First-principles data

Compound, Symmetry, System, Theory, Remark, Volume [Å³/atom], measured
CoMnSi, Pnma, -, hybrid DFT (HSE06), doubtful, 12.3, volume 12.27 Å³/atom (diffraction)
CaGeNiPdSi, P4/nmm, "(1,1) superlattice", MACE-MPA-0 (machine-learned potential), -, 17.1, -
AuPdTi, Cmme, "(2,2) superlattice", optPBE-vdW, -, 16.5, -
211 MAX phase AlCV2, -, -, DFT-PBEsol, -, 11.7, -
Hf2Sn, I4/mmm, -, vdW-DF3-opt1, -, 21.2, -
Fe2NbPt, P4/mmm, -, DFT-PBEsol, -, 13.2, -
Cu2Ni3Pt3Rh2Ta2, R3m, "(1,1) superlattice", DFT (r2SCAN), -, 13.9, -
InTe, P63/mmc, -, optPBE-vdW, -, 32.2, InTe (Fm-3m): volume 29.22 Å³/atom (diffraction)